Simulation summary

* LaPdGa2Si (Imm2, No. 44): HSEsol volume per atom 18.4 Å^3/atom
* HfAu3 (I4/mmm): r2SCAN+SOC volume per atom 17.9 Å^3/atom
* LiInS2 (P-4m2): PET-OMat-S (machine-learned potential) volume per atom 23.2 Å^3/atom; vs experiment: LiInS2 (Pna21): volume 22.43 Å³/atom (diffraction)
* B4P2AsSb (R3m, No. 160), at p = 12 GPa: r2SCAN volume per atom 12.8 Å^3/atom
* InAlPAs (R3m, No. 160), ε_biax = +1% in the (0001) plane: GFN1-xTB (tight binding) volume per atom 23.9 Å^3/atom
* Ti7Ir (Pm-3): PET-MAD-S 1.6 (machine-learned potential) volume per atom 16.4 Å^3/atom
* SrCa2P2 (P-3m1): r2SCAN volume per atom 28.7 Å^3/atom
* MgZnO2 (P3m1, No. 156), ε_biax = +2% in the (0001) plane: r2SCAN volume per atom 12.0 Å^3/atom
* Ca3ZnO4 (Cmmm, No. 65), -0.8% axial strain in the [001] direction: MACE-MPA-0 (machine-learned potential) volume per atom 13.1 Å^3/atom
* TiGe (P4/mmm, No. 123): HSE06 volume per atom 15.5 Å^3/atom
* CrIr (P4/mmm): PET-OMat-S (machine-learned potential) volume per atom 13.1 Å^3/atom
* Ca4AsSe2Cl (I4/mmm, No. 139): PET-MAD-S 1.6 (machine-learned potential) volume per atom 26.2 Å^3/atom
* ZnSnO2 (I4mm): PBEsol volume per atom 15.9 Å^3/atom
* Nb2Ru (P-3m1): MACE-MPA-0 (machine-learned potential) volume per atom 16.6 Å^3/atom
* La3Sn (I4/mmm, No. 139): r2SCAN volume per atom 32.1 Å^3/atom; vs experiment: La3Sn (Pm-3m): volume 33.65 Å³/atom (diffraction)
* SnSi3Ge4 (R3m): GFN1-xTB (tight binding) volume per atom 24.2 Å^3/atom
* Mg2ZrPd (P4/mmm, No. 123): PBEsol volume per atom 18.6 Å^3/atom
* CBrN (Pmmn, No. 59), at p = 2 GPa: HSE06+D3 volume per atom 19.7 Å^3/atom
* LiGaSeS (I212121), +1.5% biaxial strain in the (001) plane: PBEsol volume per atom 21.5 Å^3/atom
* MoSi2-type Ti2Pd (I4/mmm, No. 139): LDA volume per atom 15.1 Å^3/atom; vs experiment: volume 16.00 Å³/atom (diffraction)
* Ni3Au2Bi (P-6m2, No. 187): SevenNet-0 (machine-learned potential) volume per atom 16.8 Å^3/atom
* Ti2Ru3AgAl2 (I-4m2): PET-MAD-S 1.6 (machine-learned potential) volume per atom 14.4 Å^3/atom
* RbNaMgZnAs2 (Pmm2): PBEsol volume per atom 25.1 Å^3/atom
* CaAuZn2Si (I4mm, No. 107): r2SCAN+SOC volume per atom 18.6 Å^3/atom